{"compound": "TiSn3S4TeSe3", "space_group": "R3m", "method": "DFT (LDA)", "mean atomic volume [A^3/atom]": 24}
{"compound": "monoclinic Ag3 Se2 Tl1", "space_group": "C2/m", "method": "DFT-PBE", "mean atomic volume [A^3/atom]": 25}
{"compound": "monoclinic AlGaO3", "space_group": "C2/m", "method": "DFT-PBE", "mean atomic volume [A^3/atom]": 10}
{"compound": "tetragonal zirconium silicon sulfide (ZrSiS)", "space_group": "P4/nmm", "method": "PET-OMAD-S (machine-learned potential)", "mean atomic volume [A^3/atom]": 17, "experiment": "volume = 16.95 Å³/atom (diffraction)"}
{"compound": "orthorhombic Si5 Sn1", "space_group": "Imm2", "method": "PET-OMat-S (machine-learned potential)", "mean atomic volume [A^3/atom]": 23}
{"compound": "orthorhombic Ba2 H6 Pt1", "space_group": "Cmce", "method": "AM05", "mean atomic volume [A^3/atom]": 14}
{"compound": "CuAl2-type Zr2Ni", "method": "DFT-PBEsol", "mean atomic volume [A^3/atom]": 18, "experiment": "volume = 18.32 Å³/atom (diffraction)"}
{"compound": "rhombohedral As1 Mg6 Sb3", "space_group": "R-3m", "method": "DFT-PBEsol", "mean atomic volume [A^3/atom]": 27}